Computed values

| Crystal | Symmetry | Case | Functional | Remark | Result | observed |
|---|---|---|---|---|---|---|
| tetragonal Nb2TaMo3 | #99 | - | PBEsol | - | electronic density of states near the Fermi level (within about 0.2 eV) 0.596 states/eV per atom; isotropic shear modulus μ (Hill approximation) 90.79 GPa; VRH-averaged elastic modulus E 241.2 GPa; c11 407.4 GPa; c12 153.3 GPa; c13 152.1 GPa | - |
| monoclinic V4Se3S5 | #8 | - | PBEsol+DMFT | - | largest screened d-shell local moment in the paramagnetic phase 0.585 μB; largest instantaneous d-shell moment m_inst 1.885 μB; ratio of the quasiparticle effective mass to the band mass 1.511 | - |
| monoclinic TiSn2Se6 | #12 | under biaxial strain of -3% in the (001) plane | r2SCAN+rVV10 | - | min. optical phonon freq. at Γ (imag. as negative) -83.35 1/cm | - |
| Ba4CaTe5 | I4/mmm | +2.4% biaxial strain in the (110) plane | rev-vdW-DF2 | - | atomic volume 43.2 Å^3/atom | - |
| orthorhombic AgTaPt2 | #25 | - | EAM (force field) | without LO-TO splitting | maximum zone-center phonon frequency (no LO-TO splitting) 171 1/cm | - |
| LiBSe2 | I-42d | - | MACE-MPA-0 (machine-learned potential) | - | c44 36.27 GPa; ν_H 0.301; longitudinal acoustic velocity (polycrystalline average) 4.767 km/s; transverse elastic wave velocity in the polycrystal 2.545 km/s; Debye temperature Θ_D from the average sound velocity 322.3 K | - |
| tetragonal Hf2ZrPt | #123 | - | r2SCAN | doubtful | electron-phonon interaction constant lambda 0.639 | - |
| cubic Zn2Si | #225 | - | PET-MAD-S 1.6 (machine-learned potential) | - | atomic volume 16.9 Å^3/atom | - |
| monoclinic In5P3AsSb | #8 | under biaxial strain of +2.25% in the (001) plane | PBEsol | - | calculated electronic band gap 0.00 eV | - |
| hexagonal AuAg5 | #189 | - | AM05 | - | electronic density of states near the Fermi level (within about 0.2 eV) 0.290 states/eV per atom | - |
| In3Ga2As2P3 | R3m | - | SevenNet-0 (machine-learned potential) | - | min. optical phonon freq. at Γ (imag. as negative) 32.99 1/cm | - |
| rhombohedral Ge2BiSbTe5 | #160 | - | vdW-DF3-opt1 | - | atomic volume 30.6 Å^3/atom | - |
| SrWO4 | P2/c | - | PBEsol | - | crystal density 6.754 g/cm^3; average nearest-neighbor distance ⟨d_NN⟩ 1.932 Å; cell parameter a 5.369 Å; lattice constant b 5.783 Å; c 5.332 Å; interaxial angle β in the conventional cell 94.84 ° | SrWO4 (scheelite, I41/a): density 6.35 g/cm³ (calculated from X-ray cell) |
| CH2N4 | P1 | - | rev-vdW-DF2 | - | atomic volume 10.4 Å^3/atom | - |
| orthorhombic Nb5Pt3 | #65 | - | BEEF-vdW | - | electronic density of states near the Fermi level (within about 0.2 eV) 0.796 states/eV per atom | - |
| hexagonal Ag5In | #189 | - | WC | - | electronic density of states near the Fermi level (within about 0.2 eV) 0.285 states/eV per atom | - |
| Ag3AuInSn | P3m1 | - | PBEsol | - | electronic density of states near the Fermi level (within about 0.2 eV) 0.342 states/eV per atom; free-carrier plasma energy averaged over all directions 6.834 eV; Drude ħω_p (ab-plane component) 7.089 eV; Drude plasma energy ħω_p along the c axis 6.293 eV; ⟨ρλ⟩ (orientational average) 10.88 10⁻¹⁶ Ω m²; in-plane ρλ product 10.23 10⁻¹⁶ Ω m² | - |
| Hf2TaC2N | I4mm | - | HSE06 | - | electronic density of states near the Fermi level (within about 0.2 eV) 0.218 states/eV per atom | - |
| HgInF5 | Cmcm | - | PBEsol | - | average electron effective mass 0.41 m0 | - |
| MgPb2S2Se | I4/mmm | - | MGGAC | - | lowest photon energy hν with α ≥ 10 μm⁻¹ 2.568 eV; optical reflectance for 589 nm light 30.69 %; refractive index at a wavelength of 589 nm 3.465; Im(ñ) at 589 nm 0.243; refractive index at a wavelength of 193 nm 1.705; Im(ñ) at 193 nm 1.793 | - |
| tetragonal Cd3SnS4 | #121 | - | PBEsol | without LO-TO splitting | maximum zone-center phonon frequency (no LO-TO splitting) 278 1/cm | - |
| tetragonal Ir2Pt | #139 | - | HSE06 | - | atomic volume 14.4 Å^3/atom | - |
| trigonal BaSrAg2P2 | #164 | -3.6% biaxial strain in (0001), no Poisson relaxation | N12 | - | E_strained − E_unstrained 39.17 meV/atom; average in-plane normal stress (+ tensile, − compressive) -7.988 GPa | - |
| monoclinic Fe4AlGaB4 | #12 | - | TPSS | doubtful: it includes the strain energy of another functional's geometry | ΔE_mix vs. Cmmm Fe2AlB2 and Cmmm Fe2GaB2 -1.672 meV/atom | - |
| monoclinic Cs2BaCaZnSe4 | #8 | - | PBEsol+D3 | - | calculated electronic band gap 1.67 eV | - |
| trigonal ScGa2AlN4 | #156 | - | LDA | - | formation energy -1.27 eV per atom | - |
| Zn2SiO4-V | Imma | - | r2SCAN+D3(BJ) | - | calculated electronic band gap 2.98 eV | Zn2SiO4 (willemite, R-3): band gap 5.4 eV |
| cubic Cu2Si | #225 | fixed Cu2Ge cell | HSE06 | - | calculated electronic band gap 0.00 eV | - |
| triclinic InGaTe2I2 | #1 | - | LDA | - | atomic volume 35.1 Å^3/atom | - |
| tetragonal CaZrP | #129 | - | PBEsol | - | incompressibility 78 GPa | - |
| anatase-type ZrO2 | I41/amd | - | PBEsol | - | atomic volume 14.2 Å^3/atom | ZrO2 (P21/c): volume 11.72 Å³/atom (diffraction) |
| monoclinic PdTe5 | #10 | - | PET-OMAD-S (machine-learned potential) | without LO-TO splitting | maximum zone-center phonon frequency (no LO-TO splitting) 165 1/cm | - |